Cu2BrI [P3m1]
functional: HSE03
calculated VBM–CBM gap: 2.0 eV

lithium gallate (LiGaO2) [#92], (001) face, 6.4 Å thick film
functional: LDA
calculated smallest direct gap: 2.632 eV
observed: bulk LiGaO2 (Pna21): band gap = 5.2 eV

alpha-tin selenide [#62], 2D form, 2 ML
functional: HSE06
ionization energy: 4.7 eV
observed: SnSe (orthorhombic (GeS-type, Pnma)): ionisation energy = 4.92 eV ((100) face, XPS secondary cut-off)

lithium tetrachlorogallate (LiGaCl4) [#12], 2D form, 3 ML
functional: HSE06@PBE
ionization energy: 8.8 eV

MoCoSi [F-43m], (110) surface, 9.8 Å film
functional: PBEsol
remark: doubtful: it includes the strain energy of another functional's geometry
surface energy σ: 2.1 J/m2

Mg4SnGeSi2N8 [#1]
functional: r2SCAN+D3(BJ)-ATM
remark: doubtful: it includes the strain energy of another functional's geometry
alloy formation enthalpy from the P21 parent compounds Mg2GeSiN4 and Mg2SnSiN4: 5.672 meV atom⁻¹

ZrSiC2 [#186]
functional: r²SCAN
formation energy from the elements: -0.1 eV/atom

TiTaSi4 [F222], (110) surface, 6.3 Å film
functional: PBE
⟨dNN⟩: 2.458 Å
distance between the top and bottom atomic planes of the slab: 5.639 Å
smallest interatomic separation: 2.388 Å

AlGaMgO4(11-20) [#160], 4.8 Å thick film
functional: HSEsol
calculated VBM–CBM gap: 4.3 eV

anatase titanium dioxide(110), 9.3 Å thick film
functional: PBE
calculated smallest direct gap: 2.213 eV
observed: bulk TiO2 (anatase, I41/amd): smallest direct gap = 3.5 eV

PtPdSe2S2 [#14], neutral selenium on the palladium site, vs. pure elements, 24 atoms/cell
functional: rev-vdW-DF2
E_form: 1.6 eV

Zn6SSe5 [#8]
functional: PBE
lowest zone-center optical phonon frequency (negative if imaginary): 54.88 cm⁻¹

TiGe3Si2N8 [#6], carbon atom occupying a nitrogen lattice site (site 2 of 8), 1 in every 24 substituted
functional: PBEsol
net μ_spin per cell: 1 μB
maximum local spin moment: 0.323 μB

SnSi5 [P3m1], (11-20) surface, 6.0 Å film, hydrogen-capped
functional: PBEsol
calculated VBM–CBM gap: 1.4 eV

SrAlSi(11-20) [#187], 6.4 Å thick film
functional: r2SCAN+D4
remark: doubtful
DOS within ~0.2 eV of EF: 0.360 states/eV per atom

RbCdScN2 [#25], potassium atom occupying a rubidium lattice site, 1 in every 6 substituted
functional: r²SCAN
cell parameter a: 4.011 Å
unit cell dimension b: 4.012 Å
unit-cell parameter c: 6.598 Å
average distance from the dopant site to its 6 nearest neighbors: 3.119 Å
ΔV/V (per-atom volumes): -0.735 %

orthorhombic BaF2 [Pnma], (001) surface, 16.0 Å film
functional: PBEsol
remark: doubtful: it includes the strain energy of another functional's geometry
surface energy σ: 0.5 J/m2
observed: BaF2 (Fm-3m): surface energy = 0.28 J/m² (experimental)

Ga3As2Sb [Cm], neutral Sb-on-Ga antisite (next to 2 As and 2 Sb), 30-atom cell
functional: PBE
net μ_spin per cell: 0.076 μB
maximum local spin moment: 0.009 μB

2H-TaS2 [P63/mmc], sheet, 1 layer
functional: PBE
work function Φ: 6.0 eV
observed: TaS2 (P63/mmc): work function = 5.6 eV

AgSn2 [#225], aluminum atom occupying a tin lattice site, 1 in every 16 substituted
functional: MACE-MPA-0 (machine-learned potential)
substitutional energy: 0.2 eV

SnBi4Te7 [#164]
functional: rev-vdW-DF2
cell parameter a: 4.439 Å
unit-cell parameter c: 24.13 Å
observed: a = 4.4, c = 23.981 Å (powder, X-ray diffraction)

ordered Ta0.5Nb0.5As [#44]
functional: PBEsol
formation energy from the elements: -0.7 eV/atom

Ca4SiI2Br2 [#111]
functional: PET-OMAD-S (machine-learned potential)
average volume per atom: 38 Å3/atom

rock-salt rubidium hydride(110) [#225], 12.6 Å thick film
functional: PBE+D4
calculated VBM–CBM gap: 2.4 eV
observed: bulk RbH (Fm-3m): band gap = 4.91 eV (powder, optical transmission)